* GaAl2B3N6 (P3m1): WC enthalpy of formation -1.11 eV/atom
* Hg1 Pb1 S2 (P3m1, trigonal), on the lattice of PbCdS2: DFT (PBE) theoretical direct band gap 0.847 eV
* ordered Hg0.25Cd0.75S0.75Se0.25 (P3m1, trigonal): DFT (PBE) (remark: without LO-TO splitting) top zone-centre optical mode 275 cm^-1
* ordered Nb0.5Ta0.5ZrSi2 (Pmmm, orthorhombic): PET-MAD-S 1.6 (machine-learned potential) (remark: without LO-TO splitting) top zone-centre optical mode 368 cm^-1
* C2 Ge2 Si3 Ta1 (P3m1, trigonal): PET-MAD-S 1.6 (machine-learned potential) (remark: without LO-TO splitting) top zone-centre optical mode 875 cm^-1
* anatase TiO2 (I4_1/amd, tetragonal), at 6 GPa: SevenNet-0+D3(BJ) (machine-learned potential) atomic volume 11.1 A^3/atom; vs expt.: TiO2 (I41/amd) at ambient pressure: volume = 11.36 Å³/atom (diffraction)
* CeBrCl2 (Pm): DFT (PBEsol) density of states within about 0.2 eV of the Fermi energy 1.784 states/eV per atom, spin polarization P close to the Fermi level 100 %, maximum site-projected spin moment 0.981 Bohr magnetons
* As1 In3 P1 Sb1 (Imm2, orthorhombic): revPBE+D3(BJ) enthalpy of formation -0.06 eV/atom
* ordered Hf0.75Zr0.25N (Cmmm, orthorhombic), -1.5% biaxial strain in the (001) plane: DFT (PBE) density of states within about 0.2 eV of the Fermi energy 0.276 states/eV per atom
* N2 P1 V6 (P-31m, trigonal): DFT (PBE) density of states within about 0.2 eV of the Fermi energy 0.718 states/eV per atom
* ordered Ge0.375Si0.625 (Cmm2, orthorhombic), +1.6% uniaxial strain along [010]: MACE-MPA-0 (machine-learned potential) (remark: without LO-TO splitting) top zone-centre optical mode 405 cm^-1
* Ge1 Nb2 Si5 V1 (I4mm, tetragonal), at 9 GPa: DFT-LDA density of states within about 0.2 eV of the Fermi energy 0.330 states/eV per atom
* H1 I1 V1 (P6_3/mmc, hexagonal): DFT (PBEsol) magnetization M 1.00 μB per atom
* Mo1 Se1 Te1 (P-3m1, trigonal), -1.2% biaxial strain in the (0001) plane: rev-vdW-DF2 atomic volume 22.5 A^3/atom
* ordered PtS0.5Te0.5, sheet, -1% uniaxial strain along a shortest lattice vector: DFT (PBEsol) (remark: doubtful) work function 4.61 eV
* Ge2 S5 Sc2, sheet: DFT (PBEsol) in-plane ⟨Y2D⟩ 152.9 N/m
* Ge1 O6 Si2 (C2, monoclinic), +1% biaxial strain in the (001) plane: DFT (PBEsol) theoretical band gap Eg 4.65 eV
* LaLuAl2O6 (I-42m), +2% biaxial strain in the (001) plane: DFT (PBE) (remark: doubtful) hole conductivity effective mass (directional harmonic mean) 1.334 m_e
* As2 Cd1 Ge1 (Amm2, orthorhombic): r2SCAN meta-GGA (remark: doubtful: it includes the strain energy of another functional's geometry) total energy with respect to the I-42d-ordered phase 103.9 meV/atom
* wurtzite InN (P63mc): PBE+SOC atomic volume 16.5 A^3/atom; vs expt.: volume = 15.39 Å³/atom (diffraction)
* ordered Sn0.5Ge0.25Si0.25O2 (Cmmm, orthorhombic), -2% uniaxial strain along [010]: DFT (PBEsol) length of lattice vector a 6.350 angstrom, b-axis length 6.362 angstrom, cell parameter along the c axis 6.056 angstrom, density 6.329 g/cm^3, average nearest-neighbor distance ⟨dNN⟩ 1.860 angstrom, smallest first-neighbour distance of silicon 1.779 angstrom
* C2 Cs2 Pd1 (P-3m1, trigonal): DFT (PBE) wavenumber of the lowest-lying optical phonon at the Brillouin zone centre (negative if imaginary) 25.49 cm^-1
* Ca1 Cl4 Mg1 (C2/m, monoclinic), C2/m order with 50% unlike pairs: SevenNet-0 (machine-learned potential) (remark: doubtful: it includes the strain energy of another functional's geometry) total energy with respect to the P-3m1-ordered phase -11.80 meV/atom
* ordered In0.125Ga0.875P0.625As0.375 (Cm, monoclinic), +1% uniaxial strain along [010]: GFN1-xTB (tight binding) energy difference ΔE with respect to the unstrained lattice 0.642 meV/atom, uniaxial stress (tension positive) 0.890 GPa